DFT results

crystal & symmetry & case & theory & remark & result & experiment \\
\hline
BiInO3 & Pna21 & - & PBEsol & - & cell volume per atom 14.0 A^3/atom & volume = 13.99 Å³/atom (diffraction) \\
monoclinic RhCu2Zn5 & C2/m, No. 12 & neutral zinc on the rhodium site, 32-atom supercell, referenced to the pure elements & r2SCAN & - & formation energy E_f 1.71 eV & - \\
orthorhombic Mg2PdO4 & Imma, No. 74 & neutral magnesium vacancy (4-fold site), supercell of 56 atoms & r2SCAN+D3(BJ) & - & total spin moment per cell 1.931 Bohr magnetons; max. atomic spin moment ms 0.527 Bohr magnetons & - \\
rhombohedral perovskite lanthanum aluminate & - & silver atom occupying an aluminum lattice site, 1 out of 8 & PBEsol & - & theoretical max. energy gap near EF 2.820 eV; theoretical energy of the lowest unoccupied state relative to the highest occupied state 0.583 eV & undoped LaAlO3 (R-3c): band gap = 5.6 eV (single crystal, optical measurement) \\
monoclinic RhPoBr & C2/m, No. 12 & - & BEEF-vdW & - & lowest optical phonon frequency at Γ (imaginary shown as negative) 60.41 cm^-1 & - \\
triclinic La8AgGa2 & P-1, No. 2 & neutral gallium self-interstitial, supercell of 33 atoms & HISS & doubtful: the average over energy may be far from the value at the Fermi level itself, and can even change the other way & average DOS within approximately ±0.4 eV of the Fermi level 0.741 states/eV per atom & - \\
tetragonal Ge3Si & I-42d, No. 122 & - & MACE-MPA-0 (machine-learned potential) & - & cell volume per atom 22.5 A^3/atom & - \\
WCo2Ni & - & film with its surfaces parallel to the (100) planes, ~9 Å slab cut parallel to the {110} planes of the tetragonal parent structure & LDA & - & WF 4.67 eV & - \\